Computed values

When Pt5Si3 (Fmmm) is calculated with r2SCAN, the volume is 16 Å³ per atom.
When the (110) face of Sb2SiO5 (Cmc2_1) is calculated with r2SCAN, the surface energy is 0.5 J/m².
We ran r2SCAN on BaRe2Os2B4 (P-4) and found that its shear modulus is 105 GPa and its Young's modulus is 274 GPa.
When the (100) face of HgCdTe2 (P2_13) is calculated with r2SCAN, the surface energy is 0.2 J/m².
We ran r2SCAN on PtTl2 (I4/mcm) and found that its volume is 23 Å³ per atom. Measurements on it find a volume of 21.58 Å³/atom (diffraction).
When AgHgAsF6 (P312) is calculated with HSE06, the calculated band gap is 2.3 eV.
We ran Boltzmann equation in r2SCAN on delafossite CuGaO2 (R-3m) (temperature: 300) and found that its mean lattice thermal conductivity in r2SCAN at 300 K is 29.6 W/(m K), its lattice thermal conductivity in its worst direction at 300 K by the Boltzmann equation in r2SCAN is 23.39 W/(m K), its ratio of the best direction's lattice thermal conductivity to the worst's at 300 K by the Boltzmann equation in r2SCAN is 1.79, its mean width of the phonons, as a share of their frequency, at 300 K by the Boltzmann equation in r2SCAN is 1.72 % and its share of the lattice thermal conductivity that is tunnelling between modes at 300 K by the Boltzmann equation in r2SCAN is 0.48 %.
When GaAlSb2 (I-42d) is calculated with r2SCAN+rVV10, the calculated least direct gap is 1.29 eV.